Q: What does r²SCAN give for zincblende lithium fluoride (space group No. 216)?
A: The theoretical E<sub>g</sub>^dir is 8.790 eV.
As measured, LiF (rock-salt, Fm-3m) has a band gap of 14.0 eV (approximate).

Q: What does GGA-PBE give for Ge2N2O (space group Cmc21)?
A: The theoretical E<sub>g</sub>^dir is 2.964 eV.

Task: estimate the GGA-PBEsol result for ordered Ge<sub>0.125</sub>Si<sub>0.875</sub>C (space group No. 156) (uniaxial [0001] strain of -0.75%).
Answer: theoretical E<sub>g</sub>^dir 3.231 eV

Q: What does revPBE give for ordered Sc<sub>0.5</sub>Ga<sub>0.5</sub>N (space group No. 115) (ε = +4.5% along [100], all other strain components zero)?
A: The theoretical E<sub>g</sub>^dir is 2.164 eV.

Q: What does LDA give for cubic BaSnO3 (space group Pm-3m)?
A: The theoretical E<sub>g</sub>^dir is 1.604 eV.
Experimentally, BaSnO3 (Pm-3m) has a smallest direct gap of 3.57 eV (cubic perovskite, single crystal, 300 K, STEM-EELS).

Q: What does GGA-PBE give for YGaAlN<sub>3</sub> (yttrium gallium aluminum nitride) (space group No. 156)?
A: The theoretical E<sub>g</sub>^dir is 1.599 eV.

Q: What does HSE06@PBE give for MgZn3O4 (space group P3m1) (+1.5% biaxial strain in the (0001) plane)?
A: The theoretical E<sub>g</sub>^dir is 2.803 eV.
In experiments on MgZn3O4 (alloy, P63mc), the band gap is 3.83 eV (film, optical absorption).

Task: estimate the GGA-PBEsol result for Ca<sub>2</sub>ScTaO<sub>6</sub> (calcium scandium tantalum oxide) (space group No. 123).
Answer: theoretical E<sub>g</sub>^dir 1.929 eV

Task: estimate the revPBE result for alpha-quartz SiO2 (space group P3121).
Answer: theoretical E<sub>g</sub>^dir 6.266 eV
In experiments on SiO2 (P42/mnm), the optical gap is 8.75 eV (single crystal, 290 K, optical absorption threshold).

Q: What does HSE06@PBE give for Al3 As1 Sb2 (space group No. 115) (uniaxial [001] strain of +0.75%)?
A: The theoretical E<sub>g</sub>^dir is 1.366 eV.

Q: What does HSE06@PBE give for Mo2 Se1 Te7 W2 (space group No. 6) (ε = -1.5% along [010], all other strain components zero)?
A: The theoretical E<sub>g</sub>^dir is 1.268 eV.

Q: What does GGA-PBEsol give for an isolated sheet of Mo1 S2 Se2 W1 (+1.6% in-plane biaxial strain)?
A: The theoretical E<sub>g</sub>^dir is 1.442 eV.